Computed values

Formula & Symmetry & System & Functional & Remark & Highest zone-center phonon frequency [cm⁻¹] & experiment \\
\hline
GeSi3 & P-4m2 & -0.75% biaxial strain in the (001) plane & DFT (PBEsol) & without LO-TO splitting & 491 & Si0.75Ge0.25 (diamond-type random alloy, Fd-3m): highest zone-centre phonon 502 cm⁻¹ (film, 300 K, Raman scattering) \\
GaB$_2$As$_2$Sb & I-4m2, #119 & - & DFT (PBEsol) & without LO-TO splitting & 619 & - \\
Be1 Mg3 S2 Se1 Te1 & No. 8 & uniaxial ε_[010] = +1.6%, ε$_⊥$ = 0 & DFT (PBEsol) & without LO-TO splitting & 490 & - \\
Rb2Na2SeTe & P4mm & on the lattice of K2Na2SeTe & DFT (r2SCAN) & without LO-TO splitting & 203 & - \\
Lu$_6$As$_2$PSb$_3$ & C2/m, #12 & - & DFT (PBEsol) & without LO-TO splitting & 268 & - \\
RhRu & Pm-3m, #221 & - & DFT (r2SCAN) & without LO-TO splitting & 142 & - \\
PdPtH$_6$ & R-3, #148 & (10-10) in-plane biaxial strain of -0.8% & DFT (PBEsol) & without LO-TO splitting & 1982 & - \\
H$_3$S$_2$ & P1, #1 & - & r2SCAN+D3(BJ) & without LO-TO splitting & 2675 & - \\
PdAu$_2$AgIn & P3m1, #156 & - & DFT (r2SCAN) & without LO-TO splitting & 167 & - \\
CaInCl$_3$ & Cmcm, #63 & - & DFT (PBEsol) & without LO-TO splitting & 251 & - \\
CaTiPt$_2$Sn & I-4m2, #119 & same cell size and shape as CaTiPt$_2$Al & DFT (PBEsol) & without LO-TO splitting & 274 & - \\
LaYGa$_2$Si$_2$ & P-3m1, #164 & - & DFT (PBEsol) & without LO-TO splitting & 368 & - \\